r2SCAN run on Ca3VO4F in I4/mcm, no. 140 finished: maximum local spin moment = 1.720 Bohr magnetons
LDA run on Zr6C5N in C2/m finished: D(E) averaged from about 0.4 eV below to about 0.4 eV above EF = 0.180 states/eV per atom
optB88-vdW run on Pd2CuSn in P-6m2, no. 187 finished: D(E) averaged from about 0.2 eV below to about 0.2 eV above EF = 0.393 states/eV per atom, mean carrier speed at the Fermi energy = 6.458 10⁵ m/s
PBE run on CuO in P42/mmc, no. 131, biaxial ε∥ = -3%, (001) plane (remark: doubtful) finished: strain along the (001) plane normal = 2.478 %
PBE run on Mg2ZnPd in Fm-3m, no. 225 finished: formation energy from the elements = -0.42 eV/atom
HSE06 run on cubic SrTiO3 in Pm-3m, +1.5% biaxial strain in the (001) plane, other dimensions held finished: calculated band-gap energy = 3.23 eV [experimental value: unstrained SrTiO3 (perovskite, Pm-3m): band gap 3.3 eV]
PET-OMat-S (machine-learned potential) run on Sc3V3Tl2C2 in P-4m2, no. 115, biaxial ε∥ = +1%, (110) plane finished: mean atomic volume = 16.4 Å^3/atom
SevenNet-0 (machine-learned potential) run on LaBiAl2O6 in P-3m1, no. 164 (remark: without LO-TO splitting) finished: highest phonon wavenumber at q = 0 (without LO–TO splitting) = 824 1/cm
r2SCAN+rVV10 run on ordered CdSe0.25Te0.75 in R3m, no. 160 (remark: doubtful: it includes the strain energy of another functional's geometry) finished: structural energy difference relative to the Pm form = 0.89 meV atom⁻¹
PW91 run on Fe3Pd in P-6m2 finished: D(E) averaged from about 0.2 eV below to about 0.2 eV above EF = 1.198 states/eV per atom, mean carrier speed at the Fermi energy = 2.346 10⁵ m/s, spin polarization around the Fermi energy = -73.03 %, maximum local spin moment = 2.764 Bohr magnetons
PBE run on Hf3Ti2N5 in C2/m, -0.75% biaxial strain in the (100) plane finished: cell length a = 10.46 Å, cell parameter along the b axis = 3.126 Å, unit-cell edge length c = 7.639 Å, ρ = 10.69 g/cm³, average nearest-neighbor distance ⟨dNN⟩ = 2.178 Å, d_min(Hf–first shell) = 2.195 Å
CHGNet 0.3.0 (machine-learned potential) run on Mg6CdZnSe8 in Cmmm, no. 65, biaxial ε∥ = +0.5%, (100) plane finished: strain energy = 0.166 meV atom⁻¹, average in-plane stress (tensile positive) = 0.248 GPa
HSE06 run on ordered Ge0.5Si0.5P in P3m1, no. 156, 2 GPa finished: calculated min. direct gap = 1.447 eV
PBEsol run on SrRuO3 in Cmcm finished: mean atomic volume = 11.8 Å^3/atom [experimental value: SrRuO3 (Pnma): volume 12.08 Å³/atom (diffraction)]
PBE run on trigonal Te in P3121, +1% biaxial strain in the (0001) plane, other dimensions held (remark: doubtful: the gap is so narrow that the bands may be inverted) finished: CBM effective mass = 0.06 m_e [experimental value: unstrained Te (P3121): electron mass 0.08 m_e (density-of-states)]
SCAN run on In6WO12 in R-3 finished: CBM effective mass = 0.26 m_e
PBE run on AgAlSi2N4 in I-4, no. 82 finished: CBM effective mass = 0.33 m_e
PBEsol run on ordered Hf0.75Ti0.25B in Cmmm, no. 65, 3 GPa finished: mean atomic volume = 13.0 Å^3/atom
r2SCAN+D3(BJ) run on PbGeBr6 in P312, on the lattice of PbSnBr6 finished: average nearest-neighbor distance ⟨dNN⟩ = 2.568 Å, average of the 6 shortest interatomic distances from the Ge site = 2.503 Å
revPBE run on Nb2VSi6 in C222 finished: formation energy from the elements = -0.49 eV/atom
MACE-MPA-0 (machine-learned potential) run on Hf4Mo2BN in P-3m1, no. 164 finished: mean atomic volume = 16.1 Å^3/atom
PBEsol run on AlGaSbAs in Cm, no. 8 (remark: without LO-TO splitting) finished: highest phonon wavenumber at q = 0 (without LO–TO splitting) = 351 1/cm
PBEsol run on NbAl5 in R-3c, no. 167 finished: mean atomic volume = 16.1 Å^3/atom
PET-OMat-S (machine-learned potential) run on CoWP in Pnma, no. 62, biaxial ε∥ = +2.4%, (001) plane finished: strain energy = 18.15 meV atom⁻¹, average in-plane stress (tensile positive) = 9.619 GPa